Simulation summary

r2SCAN gives Ba8Zn7Pt(CO3)8F16 [Pm] a crystallographic density Dx of 5.19 g/cc, an energy above the convex hull of competing phases of 34 meV atom⁻¹ and an E_coh per atom of 5.23 eV per atom.

r2SCAN+U, scaled to measurement gives MgAl2S4 (magnesium thioaluminate) [R-3m, No. 166] a r²SCAN+U emission energy Eem of Mn²⁺ of 1.59 eV.

In experiments on CaSnO3 (R-3), the band gap is 4.4 eV (powder, optical absorption). HSE06 predicts that ilmenite-type calcium metastannate has a theoretical minimum direct band gap of 5.08 eV and a theoretical band gap in the presence of spin-orbit coupling of 4.80 eV.

r2SCAN gives Sc2RhIn [P4/mmm] a mean atomic volume of 19.6 A^3/atom.

r2SCAN gives the (1 0 1) Ti2VC2 surface [C2/m, No. 12] a vacuum work function of 4.05 eV.

r2SCAN predicts that Mg3NF3 [Pmmm, No. 47] has a position of the hole polaron level relative to the valence band edge of 1.61 eV and a self-trapped hole (STH) binding energy of 0.68 eV.

r2SCAN gives a Ni interstitial (Ni_i) in monoclinic cobalt monogermanide (remark: with one Co atom pushed out of its site, with the framework broken) a binding energy of a single interstitial Ni atom of -0.18 eV.

r2SCAN+rVV10 gives InTe2 [Cmcm] a formation energy from the elements of -0.29 eV per atom.

r2SCAN predicts that a He interstitial (He_i) in CaRu2B2 [I4/mmm, No. 139] has a binding energy of a single interstitial He atom of -1.27 eV, a ΔV_rel(He_i) of 7.1 Å³ and a total magnetic moment of the cell with one extra He atom relative to the pristine cell of 0.00 Bohr magnetons.

PBEsol gives SrSc2O4 [Pnma] a net magnetization of 0.00 μB/atom.

the study of doping limits (r2SCAN+rVV10, against HSE06's band edges) predicts that KPrTe2 [R-3m, No. 166] has an n-type doping limit below the conduction band minimum of -0.604 eV and a p-type Fermi level limit above Ev of 0.06 eV.

r2SCAN predicts that a neutral vacancy on the N sublattice (VN) in HfTa5N6 [P-62m, No. 189] has a vacancy-induced Δμ_tot of 0.00 Bohr magnetons.

r2SCAN predicts that GdYO2 [P63/mmc] has a mean atomic volume of 18.3 A^3/atom.

r2SCAN gives Ru3Ir [P6_3/mmc, No. 194] a crystallographic density Dx of 15.07 g/cc, an energy above the convex hull of competing phases of -11 meV atom⁻¹, an E_coh per atom of 6.55 eV per atom and an electronic density of states at the Fermi level N(EF) of 0.74 per eV per atom.

r2SCAN+rVV10 gives Y4HgSe2 [Cmcm] a compression modulus of 73 GPa.

r2SCAN+U gives MnZr(BO3)2 [R-3, No. 148] a mean atomic volume of 10.4 A^3/atom.

PBE0 predicts that Ca24Hf3RuO32 [Pm-3m, No. 221] has a formation energy from the elements of -3.05 eV per atom.

the study of adsorption in HSE06+D4 (starting from r2SCAN's structures) gives the (2 0 -1) Ni3Sb2Te2 surface [Cm, No. 8] (remark: on one of two sides that nearly tie) a HSE06-D4 adsorption energy of OH of 0.32 eV, a Cl* adsorption energy ΔE_ads (hybrid DFT, HSE06+D4) of -0.73 eV and a difference in adsorption energies (Cl minus OH) at the HSE06-D4 level of -1.05 eV.

r2SCAN0 predicts that Ca16Zr15GeO48 [P-1, No. 2] has a mean atomic volume of 12.6 A^3/atom.

r2SCAN gives CaIrCu [Imma, No. 74] a maximum local moment m_max of 0.31 Bohr magnetons, a volume magnetization μ0M of 0.07 T, a Fermi-level spin polarization magnitude of 13 % and an energy of the lowest non-ferromagnetic order relative to the ferromagnetic state of 6 meV per magnetic atom.

r2SCAN gives BiPt2Te3 [P-3m1] a compression modulus of 53 GPa.

r2SCAN gives GaSiTe [R-3m, No. 166] a net magnetization of 0.00 μB/atom.

the study of adsorption in HSE06+D4 (starting from r2SCAN's structures) predicts that the (11-1) surface of SnGe2O6 [C2/c] has a HSE06-D4 adsorption energy of CO of -1.47 eV.

r2SCAN predicts that the (2 1 0) Sc3AlB surface [Pm-3m, No. 221] has a specific surface energy of 1.53 J/m^2.